First-principles data

Compound  Space group  expt.  Method  Result
F₇Rb₃Zn₂  R3m  -  r2SCAN  volume 20.5 Å^3/atom
Ti3Nb2WAl2  R3m  -  r2SCAN  volume 16.6 Å^3/atom
cubic caesium perchlorate  -  CsClO4 (H0_2, Pnma): density = 3.327 g/cm³  r2SCAN  mass density 3.13 g/cm³; energy above the lowest-energy combination of other phases 32 meV/atom; cohesive energy 2.96 eV atom⁻¹
GdNi3Be2  P6/mmm  -  r2SCAN  mass density 7.91 g/cm³; energy above the lowest-energy combination of other phases -5 meV/atom; cohesive energy 4.68 eV atom⁻¹; Fermi-level density of states 0.42 per eV per atom
FeLaN₂Na  I4mm  -  r2SCAN  volume 17.0 Å^3/atom
F₆Rb₂Re  P3̄m1  -  HSE06  theoretical Eg 4.13 eV
Br₆Ca₂Sn  P3̄m1  -  HSE06  theoretical Eg 2.89 eV
Al₄CdS₈Tc  R3m  -  r²SCAN+rVV10  enthalpy of formation -1.03 eV atom⁻¹
Pb3(CO3)2F2  Cm  -  r²SCAN+rVV10  volume 13.4 Å^3/atom
Se₂TlY  R3̄m  -  PET-MAD, harmonic (on a structure that the potential relaxed and DFT didn't)  lowest Γ-point optical phonon frequency from a machine-learned potential (negative if imaginary) 23 1/cm; highest Γ-point phonon frequency without LO-TO splitting (machine-learning potential) 229 1/cm; MLIP-predicted frequency of the softest cell-doubling mode (negative for an unstable mode) 13 1/cm; largest imaginary phonon frequency from a machine-learning potential (given as negative, 0 if none) 0 1/cm; highest phonon wavenumber calculated with a machine-learning force field 231 1/cm; ⟨ωph⟩ (ML potential) 104 1/cm
C₆H₈S₃  C2  -  r²SCAN+D4  magnetic moment per atom 0.00 μB per atom
CeCoCu  Cmcm  -  r2SCAN  mass density 8.86 g/cm³; cohesive energy 4.22 eV atom⁻¹; Fermi-level density of states 0.994 per eV per atom
marcasite-type RuTe2  Pnnm  RuTe2 (Pa-3): highest zone-centre phonon = 247 cm⁻¹ (single crystal, 80 K, far-infrared reflectance peak)  r²SCAN+rVV10, harmonic  min. optical phonon freq. at Γ (DFT-r2SCAN, neg. if imag.) 106 1/cm; frequency of the top phonon branch at Γ at the r2SCAN level, ignoring LO-TO splitting 241 1/cm; lowest cell-doubling phonon frequency (r2SCAN, negative if imaginary) 64 1/cm; largest imaginary phonon frequency (r2SCAN, given as negative, 0 if none) 0 1/cm; highest r2SCAN phonon frequency 273 1/cm; r²SCAN mean phonon frequency 168 1/cm
1T-vanadous chloride  P3̄m1  -  r²SCAN+rVV10  volume 21.1 Å^3/atom
Cs₂Se₃Si  C2/m  -  r2SCAN  magnetic moment per atom 0.00 μB per atom
zirconium monohydride  R3̄m  -  r2SCAN  enthalpy of formation -0.40 eV atom⁻¹